DFT results

Compound & Symmetry & System & Functional & Remark & Result & expt. \\
\hline
KLaTi2O6 & #123 & +1% biaxial strain in the (001) plane & LDA & - & energy relative to the unstrained cell 2.638 meV/atom; mean in-plane stress, positive in tension 3.933 GPa & - \\
Ca2Co2O5 & Pbam & - & LDA & - & net magnetic moment 0.48 μB per atom & - \\
ordered In0.5Ga0.5P & #156 & +0.8% biaxial strain in the (0001) plane & PW91 & - & energy relative to the unstrained cell 1.410 meV/atom; mean in-plane stress, positive in tension 1.141 GPa & - \\
CrZnSSe & #8 & - & PBE & not the ground state & net magnetic moment 0.00 μB per atom & - \\
aluminum trichloride & #167 & - & PBE & - & density 2.611 g/cm³; mean distance to the nearest neighbour 2.362 Å; lattice constant a 6.043 Å; lattice constant c 16.09 Å; mean distance from the Cl site to its 2 nearest neighbours 2.362 Å & AlCl3 (monoclinic, C2/m): density 2.48 g/cm³ (calculated from crystal structure) \\
ordered Mg0.5Zn0.5HfO3 & #146 & - & PBE & doubtful: it includes the strain energy of another functional's geometry & formation energy -2.82 eV per atom & - \\
BaSnO2 & Cmc21 & - & LAK & - & hole mass (harmonic mean over directions) 0.590 m_e & - \\
CsInO2 & P63/mmc & - & r2SCAN & - & calculated smallest direct gap 2.758 eV & - \\
chalcopyrite BeGeP2 & - & -1.5% uniaxial strain along [001] & PET-OMat-S (machine-learned potential) & - & volume 17.6 Å³ per atom & - \\
ordered In0.5Al0.5As0.5Sb0.5 & #25 & on the lattice of GaAlAsSb & PBEsol & - & lowest optical phonon at the zone centre (negative if imaginary) 28.50 cm⁻¹ & - \\
15R-silicon carbide & #160 & - & MACE-MPA-0 (machine-learned potential) & - & formation energy -0.28 eV per atom & formation enthalpy -65.6 kJ/mol (15R, 298 K) \\
Ca2AsI & #166 & - & PBEsol & - & density 3.916 g/cm³; mean distance to the nearest neighbour 3.004 Å; lattice constant a 4.334 Å; lattice constant c 22.05 Å; mean distance from the Ca site to its 3 nearest neighbours 2.887 Å & a = 4.397 Å \\
ordered GaTe0.5Se0.5 & #156 & +1.6% biaxial strain in the (0001) plane, other dimensions held & MACE-MPA-0+D3(BJ) (machine-learned potential) & - & energy relative to the unstrained cell 3.886 meV/atom; mean in-plane stress, positive in tension 1.403 GPa & - \\
ordered HfSn0.5Ge0.5O4 & #71 & at 2.5 GPa & PBE & - & volume 11.8 Å³ per atom & - \\
cubic perovskite BZO & - & - & HSE06@PBE & - & calculated smallest direct gap 5.256 eV & smallest direct gap 4.86 eV (cubic perovskite, UV-visible transmittance) \\
W3MoS8 & P-6m2 & +1% uniaxial strain along [1-100] & GFN1-xTB (tight binding) & - & energy relative to the unstrained cell 0.948 meV/atom; uniaxial stress, positive in tension 1.757 GPa & - \\
sodium scandium tetrafluoride & #166 & - & rev-vdW-DF2 & - & calculated band gap 6.18 eV & - \\
CaMg2Sb2 & P-3m1 & on the lattice of CaMg2Bi2 & r2SCAN & - & mean distance to the nearest neighbour 2.983 Å; mean distance from the Sb site to its 7 nearest neighbours 3.094 Å & - \\
NaBiH6 & #148 & - & PBE & doubtful & lattice constant a 5.081 Å & - \\
CrS2 & P-3m1 & - & rev-vdW-DF2 & - & volume 16.8 Å³ per atom & - \\
α-PbO2-type germanium oxide & #60 & - & r2SCAN+D3(BJ) & - & static dielectric constant 12.8 & GeO2 (phase not stated): static permittivity 7.44 (in the basal plane, 298 K, infrared) \\
orthorhombic tridymite (silicon dioxide) & #20 & +1.5% biaxial strain in the (001) plane & non-SCC DFTB (tight binding) & - & volume 14.3 Å³ per atom & unstrained SiO2 (C2221): volume 15.08 Å³/atom (diffraction) \\
yttrium metaborate & #72 & -1.2% biaxial strain in the (100) plane & HSE06@PBE & - & calculated smallest direct gap 7.372 eV & - \\
RuCoNiAl & #216 & - & PBEsol & - & density of states within about 0.2 eV of the Fermi level 1.018 states/eV per atom; mean Fermi velocity 1.920 10⁵ m/s; spin polarisation near the Fermi level 18.45 %; shear modulus (Hill average) 73.70 GPa; Young's modulus (Hill average) 198.6 GPa; elastic constant C11 246.2 GPa & - \\